Calculated properties

formula  space group  case  functional  remark  result  expt.
Ta3Ir4Cu  Pmmm  -  PBEsol  -  elastic Debye temperature 318.7 K  -
Cu₂ZrP₂  No. 164  at the lattice parameters of Cu₂ZrAs₂  PBEsol  -  density of states within about 0.2 eV of the Fermi level 0.157 states/eV per atom  -
Hf2GaBi3  P-4m2  -3% biaxial strain in the (001) plane  PET-MAD-S 1.6 (machine-learned potential)  without LO-TO splitting  highest zone-center phonon 192 cm⁻¹  -
Na₂CaCl₄  No. 65  -  r2SCAN  -  electron effective mass 0.44 electron masses  -
BaRuAsO₆  No. 149  -  HSE06  not the ground state  volume 14.2 Å³ per atom  -
CaLa₂Te₃  No. 164  sheared by +5.4% between the [0001] and [11̄00] axes  HSE06  -  lowest optical phonon at the zone centre (negative if imaginary) 66.54 cm⁻¹  -
PtRhB₂  No. 119  -  HSE06  -  density of states within about 0.2 eV of the Fermi level 0.320 states/eV per atom; mean Fermi velocity 6.854 10⁵ m/s  -
InGaSeTe  No. 156  (0001) biaxial strain, ε = -1.5%  vdW-DF3-opt1  -  energy relative to the unstrained cell 3.570 meV/atom; mean in-plane stress, positive in tension -1.175 GPa  -
Rb₂SiSe₃  No. 2  -  DD-r2SCANH  -  calculated band gap 4.05 eV  -
Ga₂AlB₂P₅  No. 160  -  PBEsol  -  formation energy -0.21 eV per atom  -
TiSiO4  F-43m  -1.5% biaxial strain in the (001) plane  MACE-MPA-0 (machine-learned potential)  -  volume 20.7 Å³ per atom  -
ordered Nb₀.₅Ta₁.₅Si  No. 42  -  r2SCAN  -  electron-phonon coupling constant λ 0.374; electrons' mean free path at 300 K 4.846 nm  -
CdP2  Pna21  -1.2% biaxial strain in the (001) plane  PBEsol  without LO-TO splitting  highest zone-center phonon 463 cm⁻¹  unstrained CdP2 (P43212): highest zone-centre phonon 465.7 cm⁻¹ (single crystal, infrared reflectance)
V2CO  I41/amd  on the lattice of Ti2CO  SG4  -  density of states within about 0.2 eV of the Fermi level 0.948 states/eV per atom  -
Y3PdHg2  P-3m1  -  PET-OMAD-S (machine-learned potential)  -  elastic constant C44 25.37 GPa; Poisson's ratio (Hill average) 0.343; longitudinal speed of sound in a polycrystal 3.496 km/s; transverse speed of sound in a polycrystal 1.710 km/s; elastic Debye temperature 200.4 K  -
La₄RuIr  No. 65  -  vdW-DF  -  volume 34.4 Å³ per atom  -
PdPt₂Al₃  No. 123  at the lattice parameters of PdNi₂Al₃  HSE06  -  density of states within about 0.2 eV of the Fermi level 0.261 states/eV per atom  -
Ca3Al  P-6m2  -  HSE06  without LO-TO splitting  highest zone-center phonon 239 cm⁻¹  -
ordered Mg₀.₇₅Zn₀.₂₅O  No. 221  under uniaxial strain of -4.5% in the [111] direction  HSE06  -  calculated band gap 4.31 eV  -
ZnAl₂Se₃S  No. 8  -  PET-OMat-S (machine-learned potential)  -  transverse speed of sound in a polycrystal 2.689 km/s; elastic Debye temperature 309.4 K  -
HgPb₂Sn₂Te₅  No. 44  -  LAK  -  density of states within about 0.2 eV of the Fermi level 0.255 states/eV per atom  -
Ag2CaSnS4  I-42m  -  PBEsol  -  formation energy -0.70 eV per atom  -
MAX-phase V₂CGe  -  pressure: 3 GPa  revTPSS  -  calculated band gap 0.00 eV  V2CGe (MAX phase, P63/mmc) at ambient pressure: band gap 0 eV (a metal, no gap)
CaPdN  P42/mmc  -  HSE06  -  density of states within about 0.2 eV of the Fermi level 0.357 states/eV per atom  -
Fr₂Cs₃RbH₆  No. 8  -  r2SCAN  -  calculated smallest direct gap 2.567 eV  -
CuIn3P2S2  P-4m2  -  PET-OMat-S (machine-learned potential)  -  bulk modulus 61 GPa  -
MnCoP₄  No. 10  at the lattice parameters of MnRuP₄  PBEsol  without LO-TO splitting  highest zone-center phonon 415 cm⁻¹  -
fluorite calcium fluoride  -  CaF2-type starting structure  PBEsol  -  Poisson's ratio (Hill average) 0.291; longitudinal speed of sound in a polycrystal 6.625 km/s; transverse speed of sound in a polycrystal 3.599 km/s; elastic Debye temperature 505.0 K  Poisson's ratio 0.283 (polycrystal, 298 K, Hill average computed from single-crystal elastic constants), longitudinal speed of sound 6800 m/s, transverse speed of sound 3.665 km/s (fluorite, 295.5 K, Hill average of single-crystal constants, pulse ultrasonic), Debye temperature 479 K (fluorite, calorimetric)
Y₆Pd₂LiHg₃  No. 107  -  PBEsol  -  volume 23.2 Å³ per atom  -
MnCo2Ge  Fm-3m  -4.5% biaxial strain in the (001) plane  HSE06  -  density of states within about 0.2 eV of the Fermi level 0.338 states/eV per atom; spin polarisation near the Fermi level -1.15 %; largest spin moment on one atom 3.559 μB; energy relative to the unstrained cell 39.14 meV/atom; mean in-plane stress, positive in tension -12.90 GPa  unstrained MnCo2Ge (Fm-3m): ordered moment 3.25 μB (for Mn, XMCD)
CsKMnF₂Cl₄  No. 119  -  HSE06  -  formation energy -1.93 eV per atom  -
TaPt2S3Se3  Cm  -  HSE06+D3(BJ)  -  volume 19.1 Å³ per atom  -